According to DFT-r2SCAN, phenacite (Be₂SiO₄) (temperature: 300, grain: 20) has a lattice contribution to the c-axis thermal conductivity at 300 K from Boltzmann transport theory at the r2SCAN level of 85.05 W/(m K).

At the DFT-HSE06 level, AgBeAuSiTe₄ (space group I4̄) shows a total magnetic moment per atom of 0.00 μB/atom.

According to r2SCANh, HgTiMoO₆ (space group Pbcn) has a calculated minimum direct band gap of 2.99 eV, a calculated band gap including spin-orbit coupling of 2.88 eV, a mass per unit volume of 6.77 g cm⁻³ and a ΔE vs. competing phases of 52 meV per atom.

At the phonons at Γ and the response to a field (r2SCAN) level, CsSn₃As₃ (space group Pnma) (temperature: 900, bands: hse06, carriers: electrons, doping: 19) shows a zero-frequency dielectric constant ε(0) given to AMSET of 13.1 and an effective PO phonon energy ħω_PO of 12 meV.

According to r2SCAN's bands fitted to HSE06's (with spin-orbit coupling), CdSbAs (space group I2₁2₁2₁) (temperature: 900, bands: hse06, carriers: holes, doping: 19) has an energy gap E_g of the band structure used, at the HSE06+SOC level of 0.45 eV.

At the DFT-HSE06 level, CeZr₂GeO₈ (space group I4̄2m) shows a calculated minimum direct band gap of 3.51 eV.

At the DFT-r2SCAN level, Sc₃O₄F (space group Cmcm) shows a high-frequency dielectric constant ε_∞ of 3.55, a frequency of the softest optical mode at the Brillouin-zone center of 107 cm⁻¹ and a highest phonon frequency at Γ with the non-analytical term correction of 813 cm⁻¹.

According to Meep, on r2SCAN with the gap of HSE06, Dy₂Ti₂O₇ (space group P2₁) has a wire-grid polarizer extinction ratio at 193 nm of 39.2 dB and a transmission of the wire grid at 193 nm of 26 %.

According to DFT-r2SCAN, Sr₄La₄Al₇ReO₂₄ (space group P4̄3m) has a bulk modulus B of 189 GPa.

At the DFT-r2SCAN level, C15 GdAl₂ shows a maximum local magnetic moment of 7.33 μB, a μ_0M of 1.44 T, a magnitude of the spin polarization at the Fermi level of 11 % and an E(lowest non-FM order) − E(FM) of 23 meV per magnetic atom. In the lab, GdAl2 (Fd-3m) shows a saturation moment per atom of 2.277 μB (pendulum magnetometer).

At the HSE06, on the structure from r2SCAN level, YPaO4 (space group I41/amd) shows an ε_∞ (HSE06) of 4.56.

According to r2SCAN+D4, Si₆As₈Se₃ (space group P31m) has a highest hole effective mass in any crystal direction of 1.40 m0, an energy separation to the next band at the valence band maximum of 0.77 eV, a smallest energy separation to the next band among states near the valence band maximum of 0.67 eV and a depth of the highest opposite-spin valence state below the valence band maximum of 0.00 eV.